Simulation summary

formula & space group & system & method & remark & result & experiment \\
\hline
InGaSSe & Cm, No. 8 & - & PET-MAD-S 1.6+D3(BJ) (machine-learned potential) & without LO-TO splitting & top optical phonon 337 cm⁻¹ & - \\
B3 AlP(110) & - & 5.8 Å thick layer & WC & - & ionization potential 5.4 eV & - \\
HfReSi & P31m & neutral Hf-on-Re antisite, 27-atom cell & r2SCAN meta-GGA & - & mean outward shift of the defect site's first shell of neighbours 0.065 Å; largest shift of a host atom 0.095 Å & - \\
Ga2AlN3 & P63mc, No. 186 & - & HSEsol & - & calculated widest gap near the Fermi level 3.777 eV; calculated gap between filled and empty levels 3.777 eV & Ga2AlN3 (alloy, P63mc): band gap = 4.09 eV (film, photoluminescence peak) \\
Hf2TiS6 & P-3m1, No. 164 & neutral titanium antisite on the hafnium site (TiHf), 36-atom supercell, elemental reference states & PBE+D3(BJ) & - & defect formation energy 0.9 eV & - \\
MnVBi2 & P-3m1, No. 164 & - & DFT (PBE) & - & net moment 1.4 μB per atom & - \\
Li6AgZn(10-10) & R-3m, No. 166 & 5.2 Å thick layer & r2SCAN meta-GGA & doubtful & density of states within about 0.2 eV of the Fermi level 0.428 states/eV per atom & - \\
Ni2SiGe(110) & Pmc21, No. 26 & 8.7 Å thick layer & r2SCAN+rVV10 & - & work function 4.8 eV & - \\
CdNiCl4 & C2/m, No. 12 & - & PBE+U & - & net moment 0.3 μB per atom & - \\
TaMoCo6 & P-6m2 & Ni substituting for Co (site 2 of 2), 1 in 18 & DFT (PBEsol) & - & lattice constant a 5.067 Å; lattice constant c 4.067 Å; mean distance from the doped site to its 12 nearest neighbours 2.521 Å; change in volume per atom 0.182 % & - \\
YRu2Si2 & I4/mmm, No. 139 & antimony substitutional on silicon (SbSi), 1 out of 10 & DFT (PBEsol) & - & density of states within about 0.4 eV of the Fermi level 0.505 states/eV per atom & - \\
Mn2FeSn(100) & Ama2, No. 40 & 4.3 Å thick layer & DFT (PBE) & - & net moment 2.3 μB per atom & - \\
Nb2S3Se & P-6m2, No. 187 & neutral sulfur vacancy defect (VS) (site 2 of 3), 36-atom supercell, elemental reference states & PBE+D3(BJ) & - & defect formation energy 2.7 eV & - \\
Cd2Hg2SeTe3 & P3m1, No. 156 & arsenic substitutional on selenium (AsSe), 1 out of 4 & DFT (PBE) & - & calculated gap between filled and empty levels 0.000 eV & - \\
ScInN2 & R-3m, No. 166 & neutral nitrogen vacancy defect (VN) (next to 3 In and 3 Sc), 32-atom supercell, elemental reference states & DFT-LDA & doubtful: it includes the strain energy of another functional's geometry & defect formation energy 2.8 eV & - \\
Mg3H2Cl4 & I4/mmm & neutral Mg vacancy (4-fold site), 36-atom cell, from the pure elements & MACE-MPA-0 (machine-learned potential) & - & defect formation energy 2.1 eV & - \\